Compound	Space group	Case	Functional	Remark	Result	measured
trigonal RhCo$_2$	P-3m1, no. 164	-	RPBE	-	average DOS within approximately ±0.2 eV of the Fermi level 1.217 states/eV per atom; average Fermi velocity 3.206 10⁵ m/s; spin polarization around the Fermi energy -52.88 %; maximum spin magnetic moment on a single atom 1.841 μB	-
MgCdI4	C2/m	-	PBE+D3(BJ)	-	unit cell dimension a 15.47 angstrom; length of lattice vector b 4.183 angstrom; lattice parameter c 7.257 angstrom; volumetric mass density 5.158 g cm⁻³; mean nearest-neighbour distance 2.935 angstrom; cell angle beta (conventional cell) 118.0 degrees	-
monoclinic W$_2$S$_3$Se	Pm, no. 6	two-dimensional (2D) nanosheet, 3 monolayers	vdW-DF-cx	doubtful	ionization energy 5.40 eV	-
tetragonal Mn$_2$CuAuIn$_8$	P422, no. 89	-	DFT-PBEsol	not the ground state; doubtful: it includes the strain energy of another functional's geometry	formation enthalpy 0.04 eV per atom	-
monoclinic VMoH	Cm, no. 8	-	DFT-PBE	-	average DOS within approximately ±0.2 eV of the Fermi level 0.403 states/eV per atom; average Fermi velocity 5.318 10⁵ m/s; polycrystalline shear modulus in the Voigt-Reuss-Hill approximation 85.08 GPa; aggregate Young's modulus Y (VRH) 225.8 GPa; ν$_H$ 0.327; polycrystalline longitudinal sound velocity 6.541 km/s	-
GeSiCSn	R3m	-	DFT-PBEsol	doubtful: it includes the strain energy of another functional's geometry	formation enthalpy 0.37 eV per atom	-
orthorhombic TaTiSi$_2$	Cmmm, no. 65	-	DFT-PBE	doubtful	average Fermi velocity 4.427 10⁵ m/s	-
rhombohedral Ti$_4$C$_3$N(11-20) surface	R-3m, no. 166	7.6-Å-thick slab	DFT-r2SCAN	-	electron work function 3.86 eV	-
monoclinic CoV$_2$O$_6$	C2/m, no. 12	-	LDA+U	-	maximum spin magnetic moment on a single atom 2.623 μB	ordered moment 4.77 μB (for Co, 4 K, neutron powder diffraction)
orthorhombic In$_3$PAs$_2$	Imm2, no. 44	-	DFT (LDA)	doubtful	Debye temperature from elastic constants 251.5 K	-
pseudobrookite MgTi$_2$O$_5$(001) surface	-	5.0-Å-thick slab	LDA+U	-	electron affinity 3.00 eV	-
orthorhombic Ge$_{15}$P	Fmm2, no. 42	intermediate pair configuration	DFT-PBEsol	-	minimum distance between the two phosphorus atoms 4.287 angstrom	-
Ta8BC3	P422	-	TPSS	-	average DOS within approximately ±0.4 eV of the Fermi level 0.426 states/eV per atom	-
WMoSe2S2	P3m1	-	MACE-MPA-0+D3(BJ) (machine-learned potential)	-	polycrystalline shear modulus in the Voigt-Reuss-Hill approximation 36.22 GPa; aggregate Young's modulus Y (VRH) 89.96 GPa; WMoSe$_4$–WMoS$_4$ mixing energy (P-6m2 endmembers as reference) 13.88 meV/atom; ν$_H$ 0.242	-
α-Sn(001) surface	-	5.0 Å slab, dangling bonds saturated with H	DFT-PBE	-	calculated smallest valence-to-conduction band gap at the same k-point 1.565 eV	bulk Sn (α (gray tin), Fd-3m): band gap 0.0 eV (zero-gap)
tetragonal Pt$_{10}$Cd$_2$AsP	I4/mmm, no. 139	-	LDA (VWN)	doubtful	average DOS within approximately ±0.4 eV of the Fermi level 0.424 states/eV per atom	-
monoclinic CdFeBr$_4$	C2/m, no. 12	two-dimensional (2D) nanosheet, 2 monolayers	DFT-HSE06	-	maximum spin magnetic moment on a single atom 3.670 μB	-
HfZrC	Pmn21	(100) surface, 6.6 Å film	DFT-PBEsol	-	average DOS within approximately ±0.2 eV of the Fermi level 0.686 states/eV per atom	-
tetragonal LuOs$_2$Si$_2$(100) surface	I4/mmm, no. 139	6.2-Å-thick slab	DFT-PBEsol	-	average DOS within approximately ±0.2 eV of the Fermi level 0.758 states/eV per atom	-
tetragonal LaYSi	I4/mmm, no. 139	-	DFT-PBEsol	-	B$_0$ 59 GPa	-
AgBiPI	R3m	-	MACE-MPA-0 (machine-learned potential)	-	formation enthalpy -0.05 eV per atom	-
trigonal Ga$_2$AsSb(11-20) surface	P3m1, no. 156	6.3-Å-thick slab	vdW-DF2	-	electron affinity 4.57 eV	-
rhombohedral ZrWTi$_2$C$_4$(11-20) surface	R-3m, no. 166	4.7-Å-thick slab	DFT-PBEsol	-	mean nearest-neighbour distance 2.106 angstrom; film thickness measured between the outermost atomic centers 3.149 angstrom; minimum atomic pair distance r$_{min}$ 2.038 angstrom	-
beta-MnB(001) surface	-	4.1-Å-thick slab	DFT-r2SCAN	-	net magnetization 1.46 μ_B/atom	-